Computed values

BiSbSeTe2, sheet, +1.5% uniaxial strain along a shortest lattice vector; PBEsol; directional harmonic mean hole mass ⟨1/mh*⟩⁻¹: 0.899 mₑ; E_strained − E_unstrained: 1.306 meV/atom; 2D uniaxial stress σ (positive in tension): 0.910 N/m
rhombohedral cesium germanium bromide [R3m, No. 160], +2.25% [0001]/[11-20] shear strain; r²SCAN+D3(BJ); CBM effective mass: 0.13 mₑ
CdZnCl₄ [P2/m, No. 10]; PBE+D3(BJ) (remark: doubtful); directional harmonic mean hole mass ⟨1/mh*⟩⁻¹: 1.344 mₑ
silicon carbide (SiC) [R-3m, No. 166], -0.8% strain applied along the [11-20] axis; PBE; average strain perpendicular to the loading direction: 0.097 %
Zr₂TiNbN₄ [Pmmm, No. 47]; MACE-MPA-0 (machine-learned potential); incompressibility: 270 GPa
rhombohedral lanthanum aluminate [R-3c, No. 167]; GW (G0W0 from PBE); calculated energy gap: 5.94 eV [measured: band gap = 5.6 eV (perovskite)]
Li2ZrWO6 [R3]; PBE+rVV10L (remark: doubtful); CBM effective mass: 1.62 mₑ
hexagonal indium nitride; GFN1-xTB (tight binding); softest optical mode frequency at q = 0 (negative if unstable): 67.86 cm^-1
Hg₂SSe [Amm2, No. 38], with the lattice vectors of Pb₂SSe; LDA; mean Fermi speed: 2.894 10⁵ m/s
Sn₄Ge₃C [P-43m, No. 215]; PBEsol; calculated energy gap: 0.00 eV
CO2 [Fd-3m]; HSEsol; calculated lowest direct band-gap energy E_dir: 5.907 eV
CrOBr, sheet; PBE+U; EA: 5.11 eV
PdCoNi6 [R-3m], at 20 GPa; PET-OMat-S (machine-learned potential); V/N: 10.6 A^3/atom
TiMo₂N₃ [P-3m1, No. 164]; PBE; lattice parameter a: 2.861 angstrom; cell parameter along the c axis: 16.83 angstrom; mass per unit volume: 7.846 g/cm3; nearest-neighbor distance averaged over all atoms: 2.157 angstrom; minimum first-shell distance around Mo: 2.175 angstrom; d_max from Mo to its first coordination shell: 2.190 angstrom
Sr₅Cr₂SbO₁₀ [I4/mmm, No. 139]; PBE+U; net magnetic moment μ: 0.00 μB per atom
ZrSi₂O₆ [C222, No. 21]; PBE; V/N: 17.4 A^3/atom
TiSnS4, sheet, on the lattice of ZrSnS4; PW91; ionisation energy: 6.65 eV
Cr₃CoS₄Br₄, freestanding sheet, uniaxial strain of +2.4% parallel to the shortest primitive vector; PBE+U; largest atomic spin magnetic moment: 3.122 μB
ZnMn2Te4 [Fd-3m]; PBE; lattice parameter a: 11.52 angstrom; mass per unit volume: 5.957 g/cm3; nearest-neighbor distance averaged over all atoms: 2.703 angstrom [measured: a = 11 Å (spinel, sample contains ZnTe and unknown impurity, X-ray diffraction)]
MgZnO₂ [P3m1, No. 156], biaxially strained by +2% in the (11-20) plane; MACE-MPA-0 (machine-learned potential); softest optical mode frequency at q = 0 (negative if unstable): 124.4 cm^-1
RuPtCo₄Si₆ [I-42m, No. 121]; PBE; DOS near EF (about ±0.4 eV): 0.647 states/eV per atom
vanadium nitride (VN) [P6₃mc, No. 186]; PBE; V/N: 10.7 A^3/atom [measured: VN (Fm-3m): volume = 8.82 Å³/atom (293 K, diffraction)]
SnCdSeTe [Pmm2]; PBEsol; mass per unit volume: 6.569 g/cm3; nearest-neighbor distance averaged over all atoms: 2.821 angstrom; lattice parameter a: 4.340 angstrom; lattice parameter b: 5.755 angstrom; cell parameter along the c axis: 4.430 angstrom; ⟨dNN⟩ (Cd site, 4-fold coordination): 2.848 angstrom
villiaumite (sodium fluoride), -2% strain applied along the [110] axis; PBE0@PBE; calculated energy gap: 9.06 eV [measured: unstrained NaF (rock-salt, Fm-3m): band gap = 12.0 eV (approximate)]
double perovskite LiLa₂RuO₆, biaxially strained by +1.5% in the (100) plane; HSE06@PBE (remark: not the ground state); largest atomic spin magnetic moment: 1.928 μB [measured: unstrained LiLa2RuO6 (P21/c): ordered moment = 2.2 μB (powder, for Ru, neutron diffraction)]
Ta₃NbN₄ [C2, No. 5]; mBJ; directional harmonic mean hole mass ⟨1/mh*⟩⁻¹: 0.220 mₑ
AlGa₂N₃ [Cc, No. 9], -0.5% strain applied along the [100] axis; PBE0@PBE; calculated energy gap: 4.48 eV [measured: AlGa2N3 (alloy, P63mc): band gap = 4.09 eV (film, photoluminescence peak)]
rhombohedral perovskite rubidium germanium iodide; HSEsol; calculated energy gap: 0.53 eV
rock-salt tin telluride, with the lattice vectors of PbTe; PBEsol (remark: doubtful: the gap is so narrow that the bands may be crossed or inverted); calculated lowest direct band-gap energy E_dir: 0.044 eV [measured: unstrained SnTe (rock-salt, Fm-3m): band gap = 0.3 eV (0 K, direct)]
Sc₂O₂Te [I4/mmm, No. 139], +2% strain applied along the [001] axis; PET-OMAD-S (machine-learned potential); V/N: 15.9 A^3/atom
rock-salt cadmium sulfide; PBE; V/N: 20.7 A^3/atom [measured: CdS (F-43m): volume = 24.81 Å³/atom (diffraction)]
ScAlO3 [R3c]; HSE06; calculated lowest direct band-gap energy E_dir: 6.850 eV